Compound	Space group	Case	Functional	Remark	Result	observed
Ca4Pt3	R-3m	(0001)-oriented surface, 7.9 Å film	WC	-	E_vac − EF 2.46 eV	-
Ta3Mo	P4/nmm	(100)-oriented surface, 9.7 Å film	DFT-r2SCAN	-	surface formation energy 3.15 J m⁻²	-
CaCu5-type YCo5	-	-	DFT-PBEsol	-	lattice parameter a 4.828 Å; cell parameter along the c axis 3.892 Å	a = 4.951, c = 3.975 Å
Heusler TiPd2Sn	Fm-3m	-	r²SCAN+D3(BJ)	-	volume 16.2 A^3/atom	-
Pd7BiAs2	Fmmm	neutral Pd-on-As antisite, 30-atom cell, from the pure elements	DFT-r2SCAN	-	formation energy 1.86 eV	-
Nb2Cu3Al	P63/mmc	-	DFT-r2SCAN	-	density of electronic states g(E) within roughly 0.4 eV on either side of the Fermi level 0.779 states/eV per atom; spin polarisation of the electronic states near the Fermi level -41.67 %; maximum site-projected spin moment 0.625 Bohr magnetons	-
TiHf2NbC4	R3m	(11-20) surface, 8.0 Å film	DFT-r2SCAN	-	surface formation energy 3.62 J m⁻²	-
Hf2Ta2GaSi	C2	-	DFT-r2SCAN	-	D_calc 12.89 g/cm3; mean nearest-neighbor separation 2.670 Å; avg. distance from Ga to its 10 NNs 2.701 Å; avg. distance from Si to its 10 NNs 2.701 Å	-
LuCo3B2	P6/mmm	neutral hydrogen interstitial defect, 36-atom cell, from the pure elements	DFT-PBEsol	-	formation energy 0.05 eV	-
RhSn2	I4/mcm	-	MS1	-	density of electronic states g(E) within roughly 0.4 eV on either side of the Fermi level 0.366 states/eV per atom	-
Cd5S2Te3	Imm2	-	DFT-HSE06	-	volume 31.0 A^3/atom	-
Cr3Pt3Au2	Cmmm	-	DFT-r2SCAN	not the ground state	longitudinal sound velocity vl (polycrystalline) 4.066 km s⁻¹; transverse acoustic velocity vT in polycrystalline form 1.947 km s⁻¹; θD from elastic constants 260.6 K	-
RbKCdSn	Amm2	-	DFT-r2SCAN	doubtful: the gap is so narrow that the bands may be inverted	conduction-band effective mass 0.57 mₑ	-
RuNi6Zn	P4/mmm	neutral H interstitial, 32-atom cell, from the pure elements	optB86b-vdW	doubtful: it includes the strain energy of another functional's geometry	formation energy 0.01 eV	-
monoclinic H2CdO2	-	silver at the cadmium position, 1 in 6	DFT-PBEsol	-	net spin magnetisation per cell 1 Bohr magnetons; maximum site-projected spin moment 0.442 Bohr magnetons	-
CrAl7	Fm-3m	neutral nitrogen interstitial defect, 32-atom cell, Al-rich	DFT-PBEsol	-	formation energy -0.82 eV	-
Mn2NiO8	-	2D slab	DFT-HSE06	-	calculated largest energy gap near the Fermi level 2.943 eV; calculated E_LUMO − E_HOMO 2.943 eV; maximum site-projected spin moment 1.718 Bohr magnetons	-
RbPdF6	-	film, in (11-20) orientation,, about 8 Å thick (on the ordered crystal's own axes), with Br for the outermost F	DFT-r2SCAN	doubtful: the average over energy may be far from the value at the Fermi level itself, and can even change the other way	density of electronic states g(E) within roughly 0.2 eV on either side of the Fermi level 0.683 states/eV per atom	-
rhombohedral BiAlO3	R3c	Cr substituting for Al, 1 in 8	DFT-r2SCAN	-	calculated largest energy gap near the Fermi level 2.556 eV; calculated E_LUMO − E_HOMO 2.556 eV	-
Mn5FeCo4	P4/mmm	-	DFT-r2SCAN	doubtful	lattice parameter a 2.850 Å; cell parameter along the c axis 14.27 Å; D_calc 8.115 g/cm3; mean nearest-neighbor separation 2.466 Å; shortest interatomic contact 2.462 Å	-
palmierite-type strontium orthovanadate	-	aluminum at the vanadium position, 25% Al	PBEsol+U	doubtful: the cell's symmetry or starting geometry may have kept it from a lower structure	calculated largest energy gap near the Fermi level 3.516 eV; calculated E_LUMO − E_HOMO 0.000 eV	undoped Sr3V2O8 (R-3m): band gap = 3.75 eV (powder, UV-vis diffuse reflectance)
LaPtAuSi2	P4/nmm	-	DFT-r2SCAN	-	density of electronic states g(E) within roughly 0.2 eV on either side of the Fermi level 0.301 states/eV per atom	-
VRh5	Cmmm	(010)-oriented surface, 5.6 Å film	DFT-PBEsol	-	density of electronic states g(E) within roughly 0.2 eV on either side of the Fermi level 0.964 states/eV per atom	-
In3NAsSb	Imm2	aluminum at the indium position (site 1 of 3), 1 in 15	AM05	doubtful: it includes the strain energy of another functional's geometry	substitutional energy -0.85 eV	-